DFT results

BeF2 (P6222) / PBE0@PBE / computed band gap: 11.1 eV
hexagonal YNbN2S (P-6m2) / PBE0@PBE / computed band gap: 1.8 eV
hexagonal ordered Cs0.5Li0.5Te (P6_3/mmc), at 1.5 GPa / DFT-PBEsol / computed band gap: 0.0 eV
monoclinic ordered W0.5Mo0.5Te2 (Cm) / DFT (LDA) / computed band gap: 0.8 eV
trigonal ordered In0.5Al0.5N (P3m1), +1% biaxial strain in the (0001) plane / PBE+D3(BJ) / computed band gap: 1.0 eV [experiment: In0.5Al0.5N (alloy, wurtzite, P63mc): optical gap = 2.56 eV (film, sputtered on sapphire, degenerate n-type 10^20-10^21 cm-3, Burstein-Moss shifted)]
GeO2 (I41/amd), on the lattice of TiO2 / PBE0 / computed band gap: 4.0 eV [experiment: unstrained GeO2 (rutile, P42/mnm): band gap = 4.68 eV (10 K, optical absorption)]
trigonal HfMo3N4 (P-3m1) / TPSS / computed band gap: 0.0 eV
SrTiO3 (R3m) / DFT-HSE06 / computed band gap: 3.4 eV [experiment: SrTiO3 (perovskite): band gap = 3.2 eV (indirect, approximate)]
orthorhombic WMnZn (Ama2) / DFT-r2SCAN / computed band gap: 0.0 eV
tetragonal ordered Ge0.25Si0.75 (P-4m2), -3% biaxial strain in the (100) plane / B3LYP / computed band gap: 1.3 eV
omeiite (OsAs2) (Pnnm) / GW (G0W0 from PBEsol) / computed band gap: 1.0 eV [experiment: optical gap = 0.9 eV (300 K, direct)]
orthorhombic ordered K0.5Li0.5AuS (Amm2), -0.8% biaxial strain in the (001) plane / HSE06@PBE / computed band gap: 2.7 eV
monoclinic Zn4SbB3O10 (Cm), +3% uniaxial strain along [100], other dimensions held / DFT (LDA) / computed band gap: 2.2 eV
rhombohedral ordered ZnS0.5Se0.5 (R-3m) / DFT-PBE / computed band gap: 0.0 eV
MnCoPdPt (Pmm2), on the lattice of MnCoPdNi / DFT-PBEsol / computed band gap: 0.0 eV
hexagonal Nb2CO (P-6m2) / DFT-PBE / computed band gap: 0.0 eV